First-principles data

Formula; Symmetry; Theory; Average volume per atom [A^3/atom]; measured
LaAsO3; P21/c; r²SCAN+rVV10; 15.2; -
KPtIn3 intermetallic; I4mm; r²SCAN+rVV10; 26.6; -
Pd8Ge2As; C2/m; r2SCAN meta-GGA; 15.2; -
RbAlF4; Pmmn; r2SCAN meta-GGA; 13.6; volume 13.51 Å³/atom (diffraction)
Sr7Ca2Mn3V2O20; C2/m; r²SCAN+U; 13.8; -
V5SiC2; I4/mcm; r2SCAN meta-GGA; 10.6; -
ZnHfO3 (zinc hafnium oxide); R3c; HSE06 hybrid DFT; 11.6; -
CaCu2In; P63/mmc; r2SCAN meta-GGA; 20.8; -
Y36VW5O72 (yttrium vanadium tungsten oxide); P-1; r2SCAN meta-GGA; 13.4; -
LiNbN2 (lithium niobium nitride); R-3m; r2SCAN meta-GGA; 10.4; -
Rh2Al intermetallic; Pnma; r2SCAN meta-GGA; 13.6; -
BiHgO3 (bismuth mercury oxide); R3; r²SCAN+rVV10; 14.7; -
Mg15PbSe8S8; Fmm2; r²SCANh; 25.0; -
Mg2Au intermetallic; Pnma; r2SCAN meta-GGA; 19.0; volume 19.01 Å³/atom (diffraction)
Pr2Cu2Cd; C2/m; r2SCAN meta-GGA; 23.4; -
RhPt intermetallic; R-3m; r2SCAN meta-GGA; 14.5; -